compound & space group & case & experiment & functional & remark & volume per atom [Å^3/atom] \\
\hline
Fe$_5$Co$_2$Ni & Cmm2, #35 & +1% uniaxial strain along [100] & - & EAM (force field) & - & 11.5 \\
Ga$_4$NP$_2$As & P3m1, #156 & - & - & SCAN & - & 18.5 \\
In$_2$Ga$_2$AsSb$_3$ & R$\bar{3}$m, #166 & -0.75% uniaxial strain along [0001] & - & r2SCAN & - & 24.6 \\
CsNiO$_2$ & Cmcm, #63 & spins alternating (110) planes & - & PBEsol & - & 21.3 \\
Pd$_2$Ni$_2$Al & I4/mmm, #139 & - & - & SCAN+rVV10 & - & 12.6 \\
Y$_8$AsP$_3$Sb$_4$ & I4/mmm, #139 & - & - & r2SCAN & - & 26.8 \\
Ga$_6$AlPSb$_6$ & Imm2, #44 & - & - & PBEsol & - & 27.2 \\
Ti$_2$Cr & I4/mmm, #139 & -3% biaxial strain in the (001) plane & - & LDA & - & 13.7 \\
Ti$_2$TaV$_3$C$_4$ & P$\bar{3}$m1, #164 & at 8 GPa & - & HISS & doubtful: the cell isn't fully relaxed & 11.0 \\
Cs$_2$InCrI$_6$ & Fm$\bar{3}$m, #225 & - & - & LDA & not the ground state & 38.5 \\
Nb$_2$PtPd$_3$ & Pmm2, #25 & - & - & PBEsol & - & 15.3 \\
Mg$_3$Zn$_2$S$_2$Te$_3$ & Imm2, #44 & - & - & PBEsol & - & 26.8 \\
pilsenite (Bi$_4$Te$_3$) & - & - & volume 34.22 Å³/atom (diffraction) & LDA & - & 33.3 \\
ZnZrN2 & I41/amd & - & - & PBEsol & - & 11.4 \\
Co$_3$Zn$_2$Si & P$\bar{3}$m1, #164 & - & - & PET-OMat-S (machine-learned potential) & - & 11.4 \\
Mo$_5$Al$_2$C$_2$N & R$\bar{3}$m, #166 & - & - & PBEsol & - & 12.5 \\